DFT results

compound & symmetry & system & functional & remark & result & experiment \\
\hline
IrCo2Pt & P4/nmm & (100) surface, 3.7 Å film & GGA-PBEsol & - & calculated Eg 0.00 eV & - \\
tetragonal Pt₂Zr₂Sr & I4/mmm & V_Sr⁰, 25-atom cell, from the pure elements & r²SCAN & - & energy of formation 2.52 eV & - \\
tetragonal In₂Ir & I4/mcm & (101) facet, 8.5 Å film & r²SCAN & - & mean nearest-neighbor separation 2.679 angstrom; film thickness (nucleus to nucleus) 7.290 angstrom; closest atom–atom distance 2.643 angstrom & - \\
tetragonal Al₅Co₄Nb & P4/mmm & - & GGA-PBEsol & - & C33 263.7 GPa; C44 143.7 GPa; polycrystalline Poisson's ratio ν (Hill average) 0.248; longitudinal sound velocity vl (polycrystalline) 7.235 km s⁻¹; isotropic aggregate VS 4.186 km s⁻¹; Debye characteristic temperature from elastic data 600.1 K & - \\
Zr4TaC4 & I4/m & (100) surface, 3.6 Å film & HISS & - & E_vac − EF 2.97 eV & - \\
Nb2CSSe & - & neutral S vacancy in a sheet, 35-atom cell & HSE & - & electronic density of states near the Fermi level (within about 0.4 eV) 0.242 states/eV per atom & - \\
tetragonal Bi₂EuO₄Br & P4/mmm & V_Bi⁰, 32-atom cell, from the pure elements & HSE & doubtful: it includes the strain energy of another functional's geometry & energy of formation 8.27 eV & - \\
gittinsite (ZrCaSi₂O₇) & - & Sb_Si, 1 in 6 & r²SCAN & - & net magnetic moment of the simulation cell (spin only) 1 Bohr magnetons; largest on-site spin moment 0.236 Bohr magnetons & - \\
Ir₃FeRu & - & film, in (001) orientation,, about 10 Å thick (on the ordered crystal's own axes), with Pt for the outermost Ir & BEEF-vdW & - & E_vac − EF 5.40 eV & - \\
Ca5Ir3O12 & P-62m & - & r²SCAN & - & electronic density of states near the Fermi level (within about 0.4 eV) 0.515 states/eV per atom & - \\
iron disilicide (FeSi₂) & - & film, in (110) orientation,, about 8 Å thick & GGA-PBEsol & - & calculated Eg 0.00 eV & - \\
TiS & P63/mmc & Zr substituting for Ti, 1 in 18 & PET-OMAD-S (machine-learned potential) & - & substitution energy E_sub 0.02 eV & - \\
AgInTe2 & Pna21 & (010) surface, 4.5 Å film & GGA-PBEsol & - & VBM depth below vacuum 5.38 eV & - \\
monoclinic magnesium sesquicarbide (Mg₂C₃) & C2/m & - & r²SCAN & - & unit cell dimension a 4.773 angstrom; unit cell dimension b 4.678 angstrom; c-axis length 5.012 angstrom & a = 4.831, b = 4.7 Å (synchrotron powder X-ray diffraction, on the paper's own axes) \\
Ag3PSe4 & Pmn21 & Ir substituting for P, 1 in 4 & r²SCAN & - & substitution energy E_sub 1.28 eV & - \\
KRbAg2O4 & Amm2 & - & MACE-MPA-0 (machine-learned potential) & - & E_f -0.81 eV/atom & - \\
tetragonal Rh₃Cr₂ & I4/mmm & Cr_Rh⁰ (next to 4 Cr and 8 Rh), 25-atom cell & r²SCAN & doubtful: the cells may be in different spin or electronic states, so their differences needn't come from the stated change & electronic density of states near the Fermi level (within about 0.4 eV) 1.007 states/eV per atom & - \\
trigonal Al₃Ni₂IrY₃ & P31m & V_Al⁰, 27-atom cell, from the pure elements & PET-OMat-S (machine-learned potential) & - & energy of formation 1.81 eV & - \\
hexagonal Sn₂Ni₄YLa & P6̄m2 & - & PET-OMat-S (machine-learned potential) & - & cell volume per atom 18.8 A^3/atom & - \\
cubic CoSeS & P2₁3 & (001) facet, 8.3 Å film & vdW-DF-cx & - & calculated Eg 0.00 eV & - \\
RbKAuSb & Amm2 & Sn substituting for Sb (10-fold site), 1 in 8 & r²SCAN & - & net magnetic moment of the simulation cell (spin only) 1 Bohr magnetons; largest on-site spin moment 0.174 Bohr magnetons & - \\
cubic Cs₄ClF₃ & Pm3̄m & - & GGA-PBEsol & - & harmonic mean of the directional hole effective masses 1.758 m_0; Hill-averaged shear modulus GH 8.80 GPa; Young's modulus (Voigt–Reuss–Hill average) 23.01 GPa; max. Γ phonon freq. (computed cell) 185.6 cm⁻¹; polycrystalline Poisson's ratio ν (Hill average) 0.307; longitudinal sound velocity vl (polycrystalline) 2.756 km s⁻¹ & - \\
tetragonal AlFe₄Hf₅ & P4/mmm & Zr_Hf (site 1 of 3), 1 in 20 & r²SCAN & - & electronic density of states near the Fermi level (within about 0.4 eV) 0.458 states/eV per atom; near-EF spin polarization 37.26 %; net magnetic moment of the simulation cell (spin only) 5.008 Bohr magnetons; largest on-site spin moment 1.253 Bohr magnetons & - \\
cubic ZnCu₄Hf & F4̄3m & Hf_Cu⁰, 24-atom cell & HSE & - & electronic density of states near the Fermi level (within about 0.4 eV) 0.358 states/eV per atom & - \\
triclinic VZrHfTe₂Se₄ & P1 & - & r2SCAN+D3(BJ)-ATM & - & electronic density of states near the Fermi level (within about 0.4 eV) 0.406 states/eV per atom; near-EF spin polarization 59.99 %; largest on-site spin moment 1.644 Bohr magnetons & - \\
LaYRuCu & - & (110) film, about 7 Å thick, with Au for the outermost Cu & WC & - & E_vac − EF 3.31 eV & - \\
tetragonal HgGeSb₂ & I4̄2d & (110) facet, 11.2 Å film & HSE & - & calculated Eg 0.48 eV & - \\
Mg3Y3PdCuAl & P3 & - & HSE & - & electronic density of states near the Fermi level (within about 0.4 eV) 0.602 states/eV per atom & - \\
tetragonal Ni₂MnW & I4/mmm & - & GGA-PBEsol & - & longitudinal sound velocity vl (polycrystalline) 5.678 km s⁻¹; isotropic aggregate VS 2.993 km s⁻¹; Debye characteristic temperature from elastic data 438.5 K & - \\
α-NiMoO4 & C2/m & Ta substituting for Ni (site 1 of 2), 1 in 4 & HSE & doubtful: it includes the strain energy of another functional's geometry & substitution energy E_sub -2.44 eV & - \\
monoclinic In₂PdSc & C2/m & Sn_In (12-fold site), 1 in 16 & GGA-PBEsol & - & electronic density of states near the Fermi level (within about 0.4 eV) 0.564 states/eV per atom & - \\
hexagonal Pd₂ZrSb & P6₃/mmc & (101̄0) facet, 11.5 Å film & BEEF-vdW & doubtful: it includes the strain energy of another functional's geometry & surface energy 1.44 J/m² & - \\